DFT results

Task: estimate the HSE06@PBE result for AlO6Pb2Ta (space group P4/mmm, #123).
Answer: calculated energy band gap 3.00 eV

Task: estimate the HSE06@PBE result for ordered Ga0.75Al0.25N (space group P-43m, #215) (+1% [111] uniaxial strain).
Answer: calculated min. direct gap 3.567 eV
Experiment gives Ga0.75Al0.25N (alloy, P63mc) a band gap of 3.95 eV (film, 106 nm, 300 K, spectroscopic ellipsometry).

Q: What does LAK give for AgCa2Co (space group P4/mmm, #123) ((001)-plane biaxial strain: +2%)?
A: The near-Fermi-level density of states (DOS, window half-width ≈ 0.2 eV) is 0.609 states/eV per atom, the mean Fermi speed is 2.866 10⁵ m/s, the spin polarization ratio near the Fermi energy is -57.42 % and the maximum atom-resolved spin moment is 1.691 Bohr magnetons.

Task: estimate the SevenNet-l3i5 (machine-learned potential) result for CuPtTa2 (space group P4/mmm, #123).
Answer: elastic modulus C44 56.85 GPa and ν_VRH 0.411

Q: What does DFT-PBEsol give for CaAg2GeO4 (space group I-42m) (+0.8% uniaxial strain along [100])?
A: The unit-cell edge length c is 9.803 Å, the ρ_calc is 5.415 g/cm³, the average nearest-neighbour interatomic distance is 1.965 Å, the shortest Ge–neighbor distance in the first coordination shell is 1.772 Å, the maximum first-shell bond length around germanium is 1.772 Å and the average transverse strain is -0.366 %.

Q: What does SevenNet-0 (machine-learned potential) give for BaPbGe2O6 (space group P4/mmm)?
A: The formation energy is -1.73 eV atom⁻¹.

Task: estimate the DFT-PBE result for a two-dimensional structure of Se6TiZr2.
Answer: calculated min. direct gap 0.605 eV

Q: What does HSE06@PBE give for S4SnSr2 (space group Ama2, #40) ((010)-plane biaxial strain: +1.2%)?
A: The calculated energy band gap is 3.47 eV.

Task: estimate the PET-MAD-S 1.6 (machine-learned potential) result for CaCl6Sr2 (space group I4/mmm, #139).
Answer: minimum optical phonon frequency ω_min at the Γ point (imaginary modes negative) -68.75 cm⁻¹

Task: estimate the DFT-PBEsol result for Cr3PtSeTe3 (space group P3m1, #156).
Answer: cell length a 3.987 Å, unit-cell edge length c 11.67 Å, ρ_calc 8.397 g/cm³ and average nearest-neighbour interatomic distance 2.697 Å

Q: What does rev-vdW-DF2 give for Ag2ZrWS6 (space group R3) (remark: doubtful: it includes the strain energy of another functional's geometry)?
A: The formation energy is -0.68 eV atom⁻¹.

Q: What does DFT-PBEsol give for BrCl2K3 (space group I4/mmm, #139) (+3% [110] uniaxial strain)?
A: The cell volume per atom is 32.9 Å³ per atom.

Task: estimate the MACE-MPA-0 (machine-learned potential) result for N5Nb2Ti3 (space group R-3m, #166) (pressure: 3 GPa).
Answer: cell volume per atom 9.9 Å³ per atom

Q: What does HSE06@PBE give for CCaFKO3 (space group P-6m2, #187) ((0001)-plane biaxial strain: -1.2%)?
A: The calculated energy band gap is 6.25 eV.

Task: estimate the r²SCAN+SOC result for NbW2SiGe5 (space group Cm) (remark: doubtful: it includes the strain energy of another functional's geometry).
Answer: formation energy -0.04 eV atom⁻¹

Q: What does rigid-ion Morse (force field) give for tetragonal γ-lithium aluminate ((001)-plane biaxial strain: -0.8%)?
A: The cell volume per atom is 9.9 Å³ per atom.
When unstrained LiAlO2 (P41212) is measured, the volume is 10.43 Å³/atom (345 K, diffraction).

Q: What does DFT-PBE give for WO3 (space group Pm-3m) (-3% uniaxial strain along [111]) (remark: without LO-TO splitting)?
A: The highest optical phonon frequency at Γ is 584 cm⁻¹.

Q: What does DFT-PBEsol give for fcc tungsten?
A: The cell volume per atom is 15.8 Å³ per atom.
In the lab, W (Im-3m) shows a volume of 15.85 Å³/atom (diffraction).

Task: estimate the DFT-PBEsol result for NbO5Ta (space group P2/m, #10) (under biaxial strain of -1.5% in the (100) plane, other dimensions fixed).
Answer: strain energy 2.559 meV/atom and mean in-plane normal stress in the tension-positive convention -1.255 GPa

Q: What does DFT-PBE give for Co2PdNi (space group Cmmm) (remark: doubtful: it includes the strain energy of another functional's geometry)?
A: The formation energy is 0.10 eV atom⁻¹.

Task: estimate the DFT (LDA) result for ordered AlTa0.5Nb0.5O4 (space group I-4m2, #119).
Answer: ρ_calc 6.065 g/cm³, average nearest-neighbour interatomic distance 1.770 Å, cell length a 6.364 Å, unit-cell edge length c 6.162 Å and ⟨d⟩ from the Al site to its 4 NNs 1.724 Å

Q: What does DFT-r2SCAN give for BaFe4LaO7 (space group P63mc, #186)?
A: The maximum atom-resolved spin moment is 3.750 Bohr magnetons.

Task: estimate the PBE0 result for K2CdF2Cl2 (space group P4/mmm).
Answer: calculated energy band gap 5.55 eV

Q: What does DFT-r2SCAN give for dinickel boride (space group I4/mcm, #140)?
A: The calculated energy band gap is 0.00 eV.
When it is measured, the band gap is 0 eV (metallic, no gap).